Crystal; Symmetry; Theory; Remark; Highest optical phonon frequency at Γ [1/cm]; measured
Ba7Cr(BO3)6; P-1; r²SCAN+U; without LO-TO splitting; 1316; -
Al₂Ca₃As₄; Pnnm; r²SCAN; without LO-TO splitting; 365; -
CuAg₄F₅; I4/m; r²SCAN; "has imaginary modes; without LO-TO splitting"; 620; -
Cd₂P₃I; C2/c; r²SCAN; without LO-TO splitting; 461; -
chalcopyrite cadmium tin arsenide; I-42d; r²SCAN+rVV10; without LO-TO splitting; 231; -
LaRhIrO6; P-31c; r²SCAN; without LO-TO splitting; 690; -
LaAl₃B₄O₁₂; R32; r²SCAN; without LO-TO splitting; 1370; -
ErOF (erbium oxyfluoride); R-3m; r²SCAN; without LO-TO splitting; 496; -
Sr3GeO; Pnma; r²SCAN+rVV10; without LO-TO splitting; 370; -
Cu₂AgCaF₈; I-4; r²SCAN; "has imaginary modes; without LO-TO splitting"; 514; -
MoGaMgO₄; Imma; r²SCAN+U; without LO-TO splitting; 715; -
KGdMo2O8; P-1; r²SCAN; without LO-TO splitting; 974; -
Mn₂Rb₃Cl₇; I4/mmm; r²SCAN+U+rVV10; without LO-TO splitting; 255; -
CaFe2O4-type magnesium aluminate; -; r²SCAN; without LO-TO splitting; 862; MgAl2O4 (cubic spinel, Fd-3m): highest zone-centre phonon 768 cm⁻¹ (single crystal, confocal Raman)
VFeSbO₆; P4₂nm; r²SCAN+U; without LO-TO splitting; 785; -
WCu₂O₅; C2/m; r²SCAN; without LO-TO splitting; 969; -
Ga₃CsS₅; P2₁/c; r²SCAN+rVV10; without LO-TO splitting; 428; -
Sn₃In₂S₇; P2₁/m; r²SCAN; without LO-TO splitting; 320; -
SrVO(PO4); C2/c; r²SCAN+U; without LO-TO splitting; 1064; -
RuBiO₅; P1; r²SCAN+rVV10; "has imaginary modes; without LO-TO splitting"; 816; -
SrNaP; P-62m; r²SCAN+rVV10; without LO-TO splitting; 252; -
CrW2Se2S4; R3m; PBEsol+U; without LO-TO splitting; 407; -
huntite-type yttrium iron borate; R32; r²SCAN+U; "has imaginary modes; without LO-TO splitting"; 1293; -
HgAg₂GeO₄; Fmm2; r²SCAN; "has imaginary modes; without LO-TO splitting"; 733; -